Computed values

InGaP2 (space group P3m1) (-2.25% biaxial strain in the (10-10) plane, other dimensions held) was studied in HSE06@PBE, where its computed E_g^dir equals 1.454 eV. As measured, unstrained InGaP2 (alloy, F-43m) has a band gap of 1.9 eV (295 K).

Within PBE, HfZrNbN3 (space group Imm2, orthorhombic) is found to have a formation enthalpy of -1.51 eV/atom.

ordered Sc0.5In0.5N (space group R-3m, rhombohedral) was studied in PBE, where its lattice parameter along the a axis equals 3.283 angstrom, its c-axis length equals 15.75 angstrom, its mass per unit volume equals 6.361 g/cc and its average distance from each atom to its closest neighbor equals 2.286 angstrom.

Within PBEsol, NbW3 (space group Cmmm) is found to have a cell volume per atom of 16.1 Å³ per atom.

Within PBE, Cu2TlInSe4 (space group I-4, tetragonal) (-1.2% uniaxial strain along [001]) is found to have an average strain perpendicular to the loading direction of 0.469 %.

Within revPBE, GaN is found to have a computed energy gap of 1.76 eV. Measurements on GaN (P63mc) find a band gap of 3.4 eV (wurtzite, at Γ).

Ti (space group Im-3m, cubic) was studied in SevenNet-0 (machine-learned potential) (remark: doubtful: the cell is unstable against strain in DFT), where its Hill shear modulus equals 7.10 GPa, its Hill-averaged Young's modulus equals 20.77 GPa and its VRH Poisson's ratio equals 0.463. When it is measured, the shear modulus is 15.3 GPa (β (bcc), 1273 K, average computed from measured single-crystal constants). When Ti (P63/mmc) is measured, the Young's modulus is 120 GPa (typical value). When Ti (hcp, P63/mmc) is measured, the Poisson's ratio is 0.33.

Within r2SCAN, Hf2ZrGeO8 (space group P2/m, monoclinic) is found to have a conduction-band effective mass of 0.57 m0.

A7 Sb (+1% biaxial strain in the (0001) plane) was studied in SevenNet-0 (machine-learned potential) (remark: without LO-TO splitting), where its highest-frequency Γ mode without LO–TO splitting equals 132 cm⁻¹. Experiment gives unstrained Sb (rhombohedral beta-antimony, R-3m) a highest zone-centre phonon of 150.1 cm⁻¹ (Raman microscopy).

VTiSi2 (space group Cmmm, orthorhombic) (-1.5% uniaxial strain along [001]) was studied in r2SCAN, where its N(E) within ~0.2 eV of E_F equals 0.580 states/eV per atom, its ⟨v_F⟩ equals 3.626 10⁵ m/s, its strain-induced change in total energy equals 2.081 meV atom⁻¹ and its uniaxial stress (+ tensile, − compressive) equals -3.148 GPa.

Within SevenNet-l3i5 (machine-learned potential), KCuO (space group I4/mmm, tetragonal) is found to have a formation enthalpy of -1.01 eV/atom.

Within LDA, SnBi2Sb2Te7 (space group P-3m1, trigonal) (at 1 GPa) (remark: doubtful: the gap is so narrow that the bands may be crossed or inverted) is found to have a computed energy gap of 0.06 eV.

Na2PdC2 (space group P-3m1, trigonal) was studied in HSE06@PBE, where its computed energy gap equals 1.63 eV. When it is measured, the smallest direct gap is 2.09 eV (powder, diffuse reflectance).

Within rigid-ion Morse (force field), ordered Mg0.5Zn0.5O (space group I41/amd, tetragonal) (-0.5% uniaxial strain along [100]) is found to have a strain-induced change in total energy of 0.184 meV atom⁻¹ and a uniaxial stress (+ tensile, − compressive) of -1.276 GPa.

Within PBE+SOC, ZrCu2Ag (space group Fm-3m) is found to have a N(E) within ~0.2 eV of E_F of 0.757 states/eV per atom and a ⟨v_F⟩ of 3.967 10⁵ m/s.

CdZnGa4O8 (space group C2/m) (-1% biaxial strain in the (001) plane) was studied in PBE (remark: doubtful), where its directional harmonic mean hole mass ⟨1/m_h*⟩⁻¹ equals 1.651 m0.

Within PET-MAD-S 1.6 (machine-learned potential), LiScN2Br2 (space group P21/c, monoclinic) is found to have a Hill shear modulus of 14.72 GPa and a Hill-averaged Young's modulus of 39.07 GPa.

Within PBEsol, TaW (space group Cmm2, orthorhombic) is found to have a lattice parameter along the a axis of 3.198 angstrom, a unit-cell parameter b of 4.581 angstrom, a c-axis length of 13.56 angstrom, a mass per unit volume of 18.29 g/cc and an average distance from each atom to its closest neighbor of 2.740 angstrom.

Within PET-OMat-S (machine-learned potential), Fe3TeO6 (space group R3, rhombohedral) (remark: without LO-TO splitting) is found to have a highest-frequency Γ mode without LO–TO splitting of 609 cm⁻¹.

ordered AlSe0.5S0.5 (space group R3m, rhombohedral) (+2.4% biaxial strain in the (0001) plane, other dimensions held) was studied in PBE+D4, where its directional harmonic mean hole mass ⟨1/m_h*⟩⁻¹ equals 0.483 m0, its strain-induced change in total energy equals 10.50 meV atom⁻¹ and its average in-plane stress (σ_xx + σ_yy)/2 (tensile > 0) equals 2.919 GPa.

Al4P3As (space group Amm2) (+2% biaxial strain in the (001) plane) was studied in GFN1-xTB (tight binding), where its cell volume per atom equals 21.8 Å³ per atom.

Pb2TiVS6 (space group Pmm2, orthorhombic) (+1.6% biaxial strain in the (001) plane) was studied in HSE06, where its maximum site-projected spin moment equals 1.002 Bohr magnetons.

B5N3P2 (space group R3m, rhombohedral) was studied in GFN1-xTB (tight binding), where its computed E_g^dir equals 1.167 eV.

Within PBE0@PBE, Ga4AlAs5 (space group Cm) (+2% uniaxial strain along [010]) is found to have a computed E_g^dir of 1.482 eV. As measured, Al0.2Ga0.8As (alloy, F-43m) has a band gap of 1.76 eV (film, low temperature, -400 mV bias, photocurrent onset).

NaAgBr2 (space group P3m1, trigonal) was studied in r2SCAN, where its cell volume per atom equals 25.1 Å³ per atom.

NiSb2F12 (space group I-42d, tetragonal) was studied in r2SCAN, where its magnetization M equals 0.13 μ_B/atom.

IrNi2Si6 (space group P-3m1) was studied in PBE, where its formation enthalpy equals -0.39 eV/atom.

wurtzite CdSe (space group P63mc, hexagonal) (+2.4% biaxial strain in the (0001) plane) was studied in r2SCAN, where its cell volume per atom equals 29.7 Å³ per atom. As measured, unstrained CdSe (P63mc) has a volume of 28.05 Å³/atom (diffraction).

Within PBEsol, post-perovskite CaIrO3 is found to have a lattice parameter along the a axis of 3.174 angstrom, a unit-cell parameter b of 9.676 angstrom, a c-axis length of 7.247 angstrom, a mass per unit volume of 8.365 g/cc and an average distance from each atom to its closest neighbor of 2.061 angstrom. When CaIrO3 (Cmcm) is measured, a = 3.145, b = 9.864, c = 7.298 Å (295 K, synchrotron powder X-ray diffraction, on the paper's own axes).

Within HSE03, a 2D sheet of MoO3 is found to have a computed energy gap of 2.88 eV.

Within LAK, Si4C3Ge (space group P3m1) (remark: doubtful: it includes the strain energy of another functional's geometry) is found to have a formation enthalpy of 0.12 eV/atom.

V2SbTe (space group P-6m2) (on the lattice of Cr2SbTe) was studied in r2SCAN, where its magnetization M equals 1.16 μ_B/atom.